Simulation summary

Sc2AlGa (Fm-3m)
functional: MS2
cell volume per atom: 19 Å³/atom

AcHgIO6 (No. 149), (10-10)-plane biaxial strain: +1%
functional: PET-MAD-S 1.6+D3(BJ) (machine-learned potential)
cell volume per atom: 15 Å³/atom

AgGaP2S4Se2 (No. 1)
functional: rVV10
cell volume per atom: 22 Å³/atom

cobalt mononitride (CoN) (No. 216), at 3 GPa
functional: r2SCAN
cell volume per atom: 9 Å³/atom

NbTaWMo (Cmm2)
functional: r2SCAN+SOC
cell volume per atom: 17 Å³/atom

molybdenum trifluoride (MoF3) (No. 12)
functional: rVV10
cell volume per atom: 12 Å³/atom
measured: MoF3 (Pm-3m): volume = 14.81 Å³/atom (diffraction)

AlCNSi (No. 156), at 2 GPa
functional: PBEsol
cell volume per atom: 10 Å³/atom

Pt5Sn (No. 2)
functional: PBEsol
cell volume per atom: 16 Å³/atom

Rb2NaAgTiSe4 (C222), at 4 GPa
functional: SevenNet-l3i5 (machine-learned potential)
cell volume per atom: 27 Å³/atom

AlHf2Rh6Sc3 (No. 71), (010)-plane biaxial strain: -1.2%
functional: r2SCAN
cell volume per atom: 16 Å³/atom

CsLi2F3 (I4/mmm)
functional: PBEsol
cell volume per atom: 13 Å³/atom

gallium niobate (GaNbO4) (No. 82), uniaxially strained by +2% along [110]
functional: PBEsol
cell volume per atom: 25 Å³/atom
measured: unstrained GaNbO4 (C2): volume = 12.59 Å³/atom (diffraction)

cubic antiperovskite GeOSr3
functional: r2SCAN
cell volume per atom: 26 Å³/atom
measured: GeOSr3 (Pnma): volume = 25.73 Å³/atom (diffraction)

PtS3Se3Zr2 (No. 156)
functional: rVV10
cell volume per atom: 23 Å³/atom

Cd2AlNO2 (Cmc21)
functional: PBEsol
cell volume per atom: 14 Å³/atom

RhSbV (No. 216)
functional: r2SCAN
cell volume per atom: 18 Å³/atom

GeP4PbZn2 (No. 82)
functional: PBE0
cell volume per atom: 22 Å³/atom

CaInMg (No. 129), at 3 GPa
functional: r2SCAN
cell volume per atom: 26 Å³/atom

Ba2O5Sc2 (No. 123), at 9 GPa
functional: r2SCAN
cell volume per atom: 15 Å³/atom

GeO (Imm2), at 2 GPa
functional: r2SCAN+rVV10
cell volume per atom: 17 Å³/atom

wolframite-type scandium tantalate, uniaxially strained by -1% along [010]
functional: LDA
cell volume per atom: 11 Å³/atom

CMo2 (No. 164), (10-10)-plane biaxial strain: -1.5%
functional: r2SCAN
cell volume per atom: 12 Å³/atom

titanium monoselenide (TiSe) (No. 187)
functional: r2SCAN
cell volume per atom: 17 Å³/atom
measured: TiSe (P63/mmc): volume = 17.06 Å³/atom (diffraction)

Be3CdS2Te2 (No. 6)
functional: AM05+U
cell volume per atom: 21 Å³/atom